Computed values

r²SCAN gives O3SrTi in P21/m a calculated E_gap of 4.49 eV. When O3SrTi (perovskite, Pm-3m) is measured, the band gap is 3.25 eV (ellipsometry).
PET-MAD-S 1.6 (machine-learned potential) predicts that Sr2RuAuSi2 in P-4m2 (remark: doubtful: it relaxed to a cell whose proportions differ from the given one's by over 8%) has a Voigt–Reuss–Hill shear modulus of 24.97 GPa, an isotropic Young's modulus in the Voigt–Reuss–Hill (VRH) scheme of 59.56 GPa, a C11 of 113.8 GPa, a C12 of 26.07 GPa, a C13 of 29.45 GPa and a C33 of 20.57 GPa.
SevenNet-0 (machine-learned potential) gives Ag4Sc3Y in P4/mmm a Voigt–Reuss–Hill shear modulus of 12.95 GPa, an isotropic Young's modulus in the Voigt–Reuss–Hill (VRH) scheme of 36.58 GPa, a C11 of 93.47 GPa, a C12 of 51.72 GPa, a C13 of 63.61 GPa and a C33 of 77.35 GPa.
optB88-vdW gives AlGa2P3 in Cmc21 (remark: doubtful: it includes the strain energy of another functional's geometry) a ΔE_f of -0.53 eV/atom.
LDA predicts that F6HgPb in R-3 (remark: doubtful: it includes the strain energy of another functional's geometry) has a ΔE_f of -1.88 eV/atom.
r²SCAN predicts that Au4BrClK2Rb4 in Imm2 has a theoretical density of 5.598 g/cm³, an average nearest-neighbor distance of 3.449 Å, a unit cell dimension a of 5.666 Å, a length of lattice vector b of 5.689 Å, a lattice constant c of 24.36 Å and an average distance from Rb to its 8 nearest neighbors of 3.499 Å.
r²SCAN gives Ir4P4STe3 in R3 (biaxially strained by +3% in the (0001) plane) (remark: without LO-TO splitting) an ω_max(Γ) of 382 cm-1.
r²SCAN predicts that CoNi2 in I4/mmm (biaxially strained by +0.5% in the (001) plane) has an electronic DOS in a window of about ±0.2 eV centered on the Fermi energy of 0.831 states/eV per atom, a mean Fermi speed of 3.883 10⁵ m/s, a near-E_F spin polarization of -63.27 %, a maximum site-projected spin moment of 1.977 Bohr magnetons, a strain energy per atom of 0.577 meV per atom and a mean in-plane stress (negative in compression) of 1.606 GPa.
HSE06 gives Zr2N2Te in P63/mmc (+2% biaxial strain in the (0001) plane, other dimensions held) (remark: without LO-TO splitting) an ω_max(Γ) of 648 cm-1.
HSE06 gives PbSn3Te4 in Pm-3m a theoretical density of 6.808 g/cm³, an average nearest-neighbor distance of 3.199 Å, a unit cell dimension a of 6.398 Å, an average distance from Pb to its 6 nearest neighbors of 3.199 Å and an average distance from Sn to its 6 nearest neighbors of 3.199 Å.
r²SCAN gives AuBi3Pt in P21/m (at the lattice parameters of NiAuBi3) (remark: without LO-TO splitting) an ω_max(Γ) of 149 cm-1.
PET-OMAD-S (machine-learned potential) gives Hg2Mg2SSe3 in P3m1 (biaxially strained by -2% in the (10-10) plane) a strain energy per atom of 3.976 meV per atom and a mean in-plane stress (negative in compression) of -1.216 GPa.